When NaSnP (P63mc) is measured, the optical gap is 0.95 eV (from a Tauc plot for an indirect gap, at an unstated temperature, by diffuse reflectance). Within DD-r2SCANH with spin-orbit coupling, NaSnP (R3m, #160) is found to have a calculated band gap of 1.19 eV.

GeP2 (Pbam) (temperature: 300, bands: hse06, carriers: holes, doping: 19) was studied in strained cells' stresses (r2SCAN), where its longitudinal elastic modulus (AMSET input) equals 41 GPa.